CrKS2O8 (No. 147) | GW (G₀W₀@r2SCAN) | theoretical largest energy gap near the Fermi level 5.881 eV | theoretical occupied-unoccupied gap 5.881 eV
Mn2ZnTe4 (No. 141), Cd dopant on a Zn site (Cd_Zn), 1 out of 4 | PBEsol+DMFT | largest long-lived d-shell local moment in the paramagnetic state 3.903 μ_B | maximum short-time (τ = 0) d-shell moment 4.013 μ_B
Zn3BaP3 (No. 223), neutral antisite P on the Zn sublattice (P_Zn), 28-site supercell, all Δμ = 0 relative to the elemental phases | PBEsol | formation enthalpy 0.51 eV
MgCd3Ti4N8 (P1) | SCAN (remark: doubtful: it includes the strain energy of another functional's geometry) | mixing energy relative to CdTiN2 and MgTiN2 in the Pna21 structure 15.23 meV/atom
Y4InSnC2 (P-6m2), (11-20) surface, 5.4 Å film | HSE06 | theoretical energy gap 0.00 eV
Al4Pd2RhLa (No. 166), neutral antisite Al on the Rh sublattice (Al_Rh), cell size N_atoms = 32 | PBEsol | density of states N(E) averaged over approximately E_F ± 0.4 eV 0.469 states/eV per atom
Al2Ti6N (No. 164), Ga dopant on an Al site (Ga_Al), 1 out of 6 | PBEsol | density of states N(E) averaged over approximately E_F ± 0.4 eV 0.991 states/eV per atom
dreyerite (VBiO4), Hf dopant on a vanadium site (Hf_V), Hf doping level: 25% | PBE0 | theoretical largest energy gap near the Fermi level 3.137 eV | theoretical occupied-unoccupied gap 0.000 eV
SrSeO3 (No. 11) | HSE06 | cell volume per atom 15.6 Å3/atom [measured: volume = 15.29 Å³/atom (295 K, diffraction)]
CaZnF5 (C2/c), Hg substituting for Zn, 1 in 4 | HSE06 | density of states N(E) averaged over approximately E_F ± 0.4 eV 0.238 states/eV per atom
Zn3Cu2Nb (No. 123) | MACE-MPA-0 (machine-learned potential) (remark: doubtful: it relaxed to a cell whose proportions differ from the given one's by over 8%) | C44 101.8 GPa | ν_H 0.328 | polycrystalline longitudinal sound velocity 4.958 km/s | transverse elastic wave velocity in the polycrystal 2.506 km/s | Debye temperature (elastic) 346.8 K
Sc3InGaN5 (Imm2) | PBEsol | theoretical largest energy gap near the Fermi level 0.942 eV | theoretical occupied-unoccupied gap 0.942 eV